Simulation summary

When lanthanum copper germanide (LaCu2Ge2) (space group I4/mmm, no. 139) is calculated with PBE, the cell volume per atom is 19 Å3/atom. When cadmium mercury zinc telluride (CdHg7Zn2Te10) (space group P1, no. 1) is calculated with PBEsol, the cell volume per atom is 33 Å3/atom. We ran PBEsol on SnSiO4 (space group I-4, no. 82) and found that its cell volume per atom is 18 Å3/atom. When hcp Ni (space group P63/mmc) is calculated with MEAM (force field), the cell volume per atom is 11 Å3/atom. As measured, Ni (Fm-3m) has a volume of 10.94 Å³/atom (293 K, diffraction).